Ga$_6$PAs$_5$ [P3m1, trigonal] was studied in PBEsol, where its mean electron mass equals 0.06 electron masses. Y4PSb3 [Cmmm] (on the lattice of Sc4PSb3) was studied in r²SCAN (remark: without LO-TO splitting), where its top optical phonon equals 298 cm⁻¹. Within optB88-vdW, Fe3Ge [Fm-3m] is found to have a volume of 11.7 Å³ per atom. As measured, Fe3Ge (P63/mmc) has a volume of 12.21 Å³/atom (diffraction). Within AM05, Ra$_3$Sr$_2$CaSe$_3$Te$_3$ [Cm, monoclinic] (remark: doubtful) is found to have a mean electron mass of 0.39 electron masses. Within DD-r2SCANH, ordered BiSeI$_{0.5}$Br$_{0.5}$ [Pm, monoclinic] (uniaxial strain ∥ [001]: +1.6%) is found to have a computed band gap of 2.15 eV. Hf$_2$Mo [Cmcm, orthorhombic] (uniaxial strain ∥ [010]: +2%, transverse dimensions constant) was studied in optB86b-vdW, where its density of states within about 0.2 eV of the Fermi level equals 1.167 states/eV per atom. ordered Mg$_{0.25}$Hg$_{0.25}$Zn$_{0.5}$Te [P3m1, trigonal] ((0001)-plane biaxial strain: -1%) was studied in r²SCAN, where its volume equals 31.1 Å³ per atom. Cu2ZnGeSe3Te [Cm] was studied in HSE06 (remark: doubtful: it includes the strain energy of another functional's geometry), where its energy of formation equals -0.43 eV per atom. AuTlI$_4$ [C2/m, monoclinic] was studied in r2SCAN+rVV10, where its lattice constant a equals 8.090 Å, its lattice constant b equals 13.94 Å, its lattice constant c equals 4.411 Å, its density equals 6.421 g/cm³, its mean distance to the nearest neighbour equals 2.807 Å and its mean distance from I to its nearest neighbour equals 2.655 Å. Ta2MoSi2 [P4/mbm] was studied in PET-OMAD-S (machine-learned potential) (remark: without LO-TO splitting), where its top optical phonon equals 479 cm⁻¹. BiInSb$_2$Se$_6$ [Cm, monoclinic] was studied in r2SCAN+D3(BJ), where its mean electron mass equals 0.24 electron masses. ZrGaAl$_2$ [I4/mmm, tetragonal] was studied in PBEsol, where its lowest optical phonon at the zone centre (negative if imaginary) equals 79.22 cm⁻¹. Within r²SCAN, ordered In$_{0.2}$Ga$_{0.6}$Al$_{0.2}$N [R3m, rhombohedral] ((0001)-plane biaxial strain: +0.8%) is found to have a lowest optical phonon at the zone centre (negative if imaginary) of 69.68 cm⁻¹. ordered AlP$_{0.5}$As$_{0.25}$Sb$_{0.25}$ [Amm2, orthorhombic] was studied in LDA, where its mean electron mass equals 0.28 electron masses. Within MACE-MPA-0 (machine-learned potential), NbFe2Ni [P4/mmm] (at 2.5 GPa) is found to have a lowest optical phonon at the zone centre (negative if imaginary) of 152.9 cm⁻¹. BaIrRhO$_6$ [P312, trigonal] was studied in r²SCAN (remark: without LO-TO splitting), where its top optical phonon equals 695 cm⁻¹.